Computed values

Crystal & Space group & Case & measured & Theory & Remark & Result \\
\hline
monoclinic SrAl2O4 & - & biaxially strained by -1.5% in the (010) plane, cell otherwise fixed & - & PET-OMat-S (machine-learned potential) & - & strain energy per atom 3.874 meV per atom; half-trace of the in-plane stress tensor (compression negative) -2.986 GPa \\
monoclinic K2Al2S3Te & C2, monoclinic & - & - & MGGAC & doubtful & harmonic mean of the directional hole effective masses 1.720 m0 \\
monoclinic NaP3O8 & C2/m, monoclinic & - & - & MN15-L & - & calculated band-gap energy 5.16 eV \\
HfClI3 & P63mc & - & - & vdW-DF & - & mean atomic volume 48.3 Å3/atom \\
cubic Ni3In & Pm-3m, cubic & +1.5% shear, axes [001] and [110] & - & r2SCAN & - & mean density of states in a window of roughly ±0.2 eV centred on EF 0.690 states/eV per atom; average Fermi velocity 2.971 10⁵ m/s; DOS spin polarization near EF -64.14 %; largest atomic spin magnetic moment 0.355 μB; strain energy per atom 1.004 meV per atom; τ 1.678 GPa \\
monoclinic Sc8Au6ZnIn & C2/m, monoclinic & - & - & PET-OMAD-S (machine-learned potential) & - & formation enthalpy -0.74 eV atom⁻¹ \\
orthorhombic Mg2La3Sn & Cmmm, orthorhombic & - & - & M06-SX & - & mean density of states in a window of roughly ±0.2 eV centred on EF 0.633 states/eV per atom \\
monoclinic ZrNiSi3 & P2/m, monoclinic & - & - & AM05 & - & calculated band-gap energy 0.00 eV \\
monoclinic Li3GaH6 & C2/m, monoclinic & - & - & WC & - & calculated Eg^dir 2.213 eV \\
tetragonal Cr2Au3Cu & P4/mmm, tetragonal & - & - & OFR2 & not the ground state & net spin moment 1.27 μB per atom \\
tetragonal PtMn & P4/mmm, tetragonal & +3% (100) biaxial strain & unstrained PtMn (P4/mmm): volume 14.66 Å³/atom (diffraction) & PBEsol & - & mean atomic volume 14.5 Å3/atom \\
hexagonal Zr6FeSb2 & P-62m, hexagonal & - & - & HISS & - & mean density of states in a window of roughly ±0.2 eV centred on EF 0.493 states/eV per atom \\
tetragonal Fe4Ni & I4/m, tetragonal & - & Fe0.8Ni0.2 (alloy): saturation moment per atom 2.22 μB & PBEsol & - & net spin moment 2.16 μB per atom \\
monoclinic HgZn3SSe3 & Cm, monoclinic & +2.4% (001) biaxial strain & - & r2SCAN & - & longest center-to-vertex distance in the Zn coordination polyhedron 2.498 Å; ε⊥ (normal to the (001) plane) -2.580 % \\
orthorhombic MnFe2Al3 & Cmmm, orthorhombic & - & - & PET-OMat-S (machine-learned potential) & without LO-TO splitting & highest Γ-point phonon frequency 390 cm^-1 \\
tetragonal W2Mo5 & I4/mmm, tetragonal & - & - & SevenNet-l3i5 (machine-learned potential) & - & C44 43.54 GPa; Poisson's ratio from the Hill-averaged bulk and shear moduli 0.409; polycrystalline longitudinal sound velocity 5.304 km/s; isotropic aggregate VS 2.084 km/s; Debye temperature ΘD from the average sound velocity 279.2 K \\
tetragonal MgSn4S5 & I4/m, tetragonal & - & - & SOGGA & - & formation enthalpy -0.62 eV atom⁻¹ \\
rhombohedral CaCrH6 & R-3, rhombohedral & - & - & r2SCAN+SOC & - & net spin moment 0.32 μB per atom \\
monoclinic Sn4Hg2S3Te3 & Pm, monoclinic & under 3 GPa pressure & - & r2SCAN & - & electron effective mass m* 0.18 m0 \\
monoclinic TaPtS4 & P2/m, monoclinic & - & - & LDA (VWN) & - & calculated band-gap energy 0.00 eV \\
Cu4ScInAl2S4Se4 & C2 & +2% biaxial strain in the (100) plane & - & HSE06 & - & calculated band-gap energy 2.01 eV \\
CeCoNiSb2 & P4/nmm & on the lattice of CeCoNiAs2 & - & r2SCAN & - & calculated band-gap energy 0.00 eV \\
tetragonal Cs2VCl5Br & I4mm, tetragonal & - & - & PET-OMat-S (machine-learned potential) & - & C44 4.10 GPa; Poisson's ratio from the Hill-averaged bulk and shear moduli 0.324; polycrystalline longitudinal sound velocity 2.023 km/s; isotropic aggregate VS 1.033 km/s; Debye temperature ΘD from the average sound velocity 107.0 K \\
trigonal Co2Cu7 & P-31m, trigonal & - & - & LDA & - & net spin moment 0.30 μB per atom \\